First-principles data

At the r²SCAN, from the optical spectrum level, Li2ZnIn2 [P4/m] shows a free-carrier plasma energy of 7.26 eV.

At the r²SCAN+rVV10, from the optical spectrum level, Cu₄CsS₃ [P4/mmm] shows a free-carrier plasma energy of 2.05 eV.

According to r²SCAN, from the optical spectrum, β-strontium disilicide [I4₁/amd] has a free-carrier plasma energy of 3.65 eV.

At the r²SCAN+rVV10, from the optical spectrum level, Au₂Mg₂Ca₃Te₂ [R3̄m] shows a free-carrier plasma energy of 2.72 eV.

At the r²SCAN, from the optical spectrum level, ZnSrSb₂ [P4/nmm] shows a free-carrier plasma energy of 4.46 eV.

At the r²SCAN, from the optical spectrum level, SnGa₃In₇ [I4mm] shows a free-carrier plasma energy of 8.53 eV.

According to r²SCAN, from the optical spectrum, Y₅Si₃ [P6₃/mcm] (wavelength: 633, thickness: 10) has a free-carrier plasma energy of 1.74 eV.

At the r²SCAN, from the optical spectrum level, PdNaSb [F4̄3m] shows a free-carrier plasma energy of 6.30 eV.

At the r²SCAN+rVV10, from the optical spectrum level, AuHg₂SbF₆ [R3̄] shows a free-carrier plasma energy of 5.36 eV.

According to r²SCAN, from the optical spectrum, FeB-type PtY has a free-carrier plasma energy of 3.87 eV.

According to r²SCAN, from the optical spectrum, Y₃CSb [Cmcm] (wavelength: 633, thickness: 10) has a free-carrier plasma energy of 2.30 eV.

According to r²SCAN, from the optical spectrum, Pd₆Si₂P [P6̄2m] has a free-carrier plasma energy of 4.32 eV.

According to r²SCAN+rVV10, from the optical spectrum, NbIn₃S₂ [P6̄m2] has a free-carrier plasma energy of 5.78 eV.

At the PBEsol, from the optical spectrum level, Cu₃LiS₈ [R3̄] (wavelength: 633, thickness: 10) shows a free-carrier plasma energy of 3.75 eV.

At the r²SCAN, from the optical spectrum level, AlPtY [Pnma] shows a free-carrier plasma energy of 3.57 eV.

According to r²SCAN, from the optical spectrum, ScRh3Ir2 [P-3m1] has a free-carrier plasma energy of 5.08 eV.

At the r²SCAN, from the optical spectrum level, Cd₃Pd [I4/mmm] shows a free-carrier plasma energy of 7.35 eV.

According to PBEsol, from the optical spectrum, BaBi2Sb [P4/mmm] (wavelength: 532, thickness: 10) has a free-carrier plasma energy of 6.32 eV.

According to r²SCAN, from the optical spectrum, Li2NiGe3 [P63/mmc] has a free-carrier plasma energy of 4.55 eV.

At the r²SCAN, from the optical spectrum level, Ru₆HfCaB₄ [Pmmm] shows a free-carrier plasma energy of 4.05 eV.

According to r²SCAN+rVV10, from the optical spectrum, 1T-tantalum(IV) telluride [P3̄m1] has a free-carrier plasma energy of 4.05 eV. Experiment gives TaTe2 (C2/m) a plasma energy of 2.83 eV (in the basal plane, 300 K, ab-plane reflectance).

According to r²SCAN, from the optical spectrum, BiHgLi₅ [R3m] (wavelength: 555, thickness: 10) has a free-carrier plasma energy of 4.15 eV.

According to r²SCAN, from the optical spectrum, CuLuSi [P6₃/mmc] has a free-carrier plasma energy of 3.30 eV.

At the r²SCAN, from the optical spectrum level, ZnAuCa [Pnma] (wavelength: 633, thickness: 10) shows a free-carrier plasma energy of 5.05 eV.